When In2AlP2Sb (Imm2) is calculated with PET-OMat-S (machine-learned potential), the formation energy is -0.22 eV/atom. We ran AM05 on GaInPAs (Pmm2) (+2.4% [010] uniaxial strain) and found that its volume is 24.7 Å³/atom. We ran PET-MAD-S 1.6 (machine-learned potential) on AuGaS3 (Cc) and found that its formation energy is -0.30 eV/atom. We ran r²SCAN on manganese selenate (Cmcm) (AFM, alternating (001) planes) and found that its density is 4.183 g/cm³ and its mean distance to the nearest neighbour is 1.728 Å. Experimentally, MnSeO4 (α, NiSO4 type, Cmcm) has a density of 4.175 g/cm³ (X-ray density). When GeTiO3 (R-3) is calculated with vdW-DF2, the hole mass (harmonic mean over directions) is 0.826 m_e. When a sheet of Sn6MgZnO8 is calculated with WC (remark: doubtful), the ionization potential is 4.89 eV. We ran Stillinger-Weber (force field) on ordered ZnS₀.₅Se₀.₅ (P3m1) (P3m1 atomic arrangement with 25% mixed pairs) and found that its volume is 21.3 Å³/atom. When TaVO4 (P21/c) is calculated with LAK, the largest spin moment on one atom is 1.868 μB. We ran PBE on B2 CoGa (Pm-3m) (-1.6% uniaxial strain along [111]) and found that its lowest optical phonon at the zone centre (negative if imaginary) is 225.3 cm⁻¹. When Ru₂Ge₃ (P-4c2) (+1.5% biaxial strain in (001), no Poisson relaxation) is calculated with LDA (remark: doubtful: the gap is so narrow that the bands may be inverted), the hole mass (harmonic mean over directions) is 0.302 m_e. When FeLiNO₄ (Pnma) is calculated with LDA (remark: not the ground state), the formation energy is -1.23 eV/atom. We ran PBE on AlAg₅Sc₂ (R-3m) and found that its volume is 18.4 Å³/atom. We ran LDA on chalcopyrite copper aluminum disulfide (-2% [001] uniaxial strain) and found that its volume is 17.7 Å³/atom. As measured, unstrained CuAlS2 (I-42d) has a volume of 18.57 Å³/atom (diffraction). We ran GW (G₀W₀@PBE) on cubic STO (Pm-3m) (at a pressure of 2 GPa) and found that its calculated smallest direct gap is 3.702 eV. Measurements on SrTiO3 (perovskite, Pm-3m) at ambient pressure find a smallest direct gap of 3.75 eV (ellipsometry). We ran PBEsol+D3(BJ) on InGaAlSb3 (Imm2) (remark: doubtful: it includes the strain energy of another functional's geometry) and found that its formation energy is -0.02 eV/atom. We ran PET-OMat-S (machine-learned potential) on CuCo (C2/m) (chemically ordered, C2/m) and found that its formation energy is 0.12 eV/atom. We ran GFN1-xTB (tight binding) on ordered In₀.₅Al₀.₅P (P-4m2) (-1% [110] uniaxial strain) (remark: without LO-TO splitting) and found that its highest zone-center phonon is 371 cm-1. When NbTaLi₂O₆ (C2) is calculated with SevenNet-l3i5+D3(BJ) (machine-learned potential), the formation energy is -2.56 eV/atom. We ran PBEsol on SnAgCe (P6₃mc) and found that its formation energy is -0.48 eV/atom. When SrZrO3 (Pm-3m) (on the lattice of SrTiO3) is calculated with LAK (remark: doubtful), the hole mass (harmonic mean over directions) is 0.575 m_e. When a two-dimensional crystal of Ga₂Se₂Te (using the Sb₂Se₂Te cell parameters) is calculated with PBEsol (remark: doubtful), the density of states within about 0.2 eV of the Fermi level is 0.526 states/eV per atom. We ran PET-OMat-S (machine-learned potential) on cubic PTO (Pm-3m) (at a pressure of 16 GPa) and found that its volume is 11.6 Å³/atom. As measured, PbTiO3 (P4mm) at ambient pressure has a volume of 12.62 Å³/atom (298 K, diffraction). We ran AM05 on ordered RuGe₀.₇₅Sn₀.₂₅ (R3) (remark: doubtful: it includes the strain energy of another functional's geometry) and found that its formation energy is -0.18 eV/atom. When a two-dimensional crystal of titanium disulfide is calculated with PBE, the electron affinity is 5.71 eV.